Simulation summary

| Crystal | Symmetry | Case | experiment | Functional | Remark | Volume [Å³/atom] |
|---|---|---|---|---|---|---|
| ordered Sn0.2Si0.8C | R3m | biaxially strained by +1.2% in the (10-10) plane | - | GFN1-xTB (tight binding) | - | 12 |
| AgLaOS | P3m1 | - | AgLaOS (P4/nmm): volume 18.53 Å³/atom (diffraction) | PBEsol | - | 21 |
| IrSr2O2S2 | I4/mmm | - | - | PBE | - | 18 |
| ordered InSe0.875S0.125 | P3m1 | - | - | PET-MAD-S 1.6+D3(BJ) (machine-learned potential) | - | 29 |
| 3C-SiC | F-43m | +2.4% strain applied along the [110] axis | unstrained SiC (F-43m): volume 10.35 Å³/atom (diffraction) | PBEsol | - | 11 |
| InNi3Ca3 | Pnma | - | - | PBE | - | 21 |
| KC | Immm | - | KC (C2/m): volume 32.07 Å³/atom (diffraction) | PET-OMAD-S (machine-learned potential) | - | 25 |
| cubic perovskite TiCaO3 | - | - | TiCaO3 (Pnma): volume 11.17 Å³/atom (diffraction) | rigid-ion Morse (force field) | - | 11 |
| WSi2 | Fm-3m | - | WSi2 (I4/mmm): volume 13.48 Å³/atom (diffraction) | PBEsol | - | 17 |
| ScGe2GaTe5 | P3m1 | - | - | LDA | - | 26 |
| ordered In0.25Al0.75N | P-6m2 | - | - | PBE | - | 12 |
| Fe2W | P63/mmc | - | - | PBEsol | doubtful | 12 |
| Ge2Mg2SeTe3 | P4/mmm | - | - | PET-OMat-S (machine-learned potential) | - | 26 |
| Nb2CoCuSn2 | P3m1 | +3% uniaxial strain along [1-100] | - | PET-OMat-S (machine-learned potential) | - | 17 |
| rutile NbO2 | - | - | NbO2 (I41/a): volume 11.59 Å³/atom (diffraction) | PBEsol | - | 12 |
| In3As2Sb | P3m1 | - | - | rSCAN | - | 31 |
| NbScPb2O6 | Amm2 | - | - | SevenNet-l3i5+D3(BJ) (machine-learned potential) | - | 14 |
| GeBi2S2Te2 | R3m | - | - | LDA | - | 26 |
| ordered Mg0.25Zn0.75O | Cm | biaxially strained by -4.5% in the (100) plane | - | rigid-ion Morse (force field) | - | 11 |
| ordered NbAs0.5P0.5 | Pc | biaxially strained by +3% in the (001) plane | - | MACE-MPA-0 (machine-learned potential) | - | 17 |
| ordered W0.25Mo0.75O3 | Pm | biaxially strained by +1.5% in the (001) plane | - | rVV10 | - | 13 |
| LiPtAgGa | F-43m | - | - | PBE | - | 16 |
| Mg7ZnO8 | P2/m | at 1.5 GPa | - | SevenNet-0 (machine-learned potential) | - | 10 |
| ordered NiSi0.25Ge0.75 | Pmn21 | -3% strain applied along the [001] axis | - | r²SCAN | - | 13 |